DFT results

| crystal | symmetry | system | method | remark | result | experiment |
|---|---|---|---|---|---|---|
| CuZn2P2O8 | P-1 | Hg substituting for Zn, 1 in 4 | hybrid DFT (HSE06) | doubtful | computed widest gap near the Fermi level 3.633 eV | - |
| RbLiWO4 | I-4, #82 | - | hybrid DFT (HSE06) | - | computed widest gap near the Fermi level 6.511 eV; computed gap between filled and empty levels 6.511 eV | - |
| FeSi-type RuGe | - | - | hybrid DFT (HSE06) | - | computed widest gap near the Fermi level 0.631 eV; computed gap between filled and empty levels 0.631 eV | band gap 0.15 eV (B20 cubic, ceramic, electrical resistivity) |
| Sr3V2AsO7 | Cm | far pair | hybrid DFT (HSE06) | doubtful: the moment doesn't fit the electron count, so bands are partly filled on this k-mesh | computed widest gap near the Fermi level 1.374 eV; computed gap between filled and empty levels 0.000 eV; net spin moment of the cell 1 μB; largest spin moment on one atom 0.364 μB | - |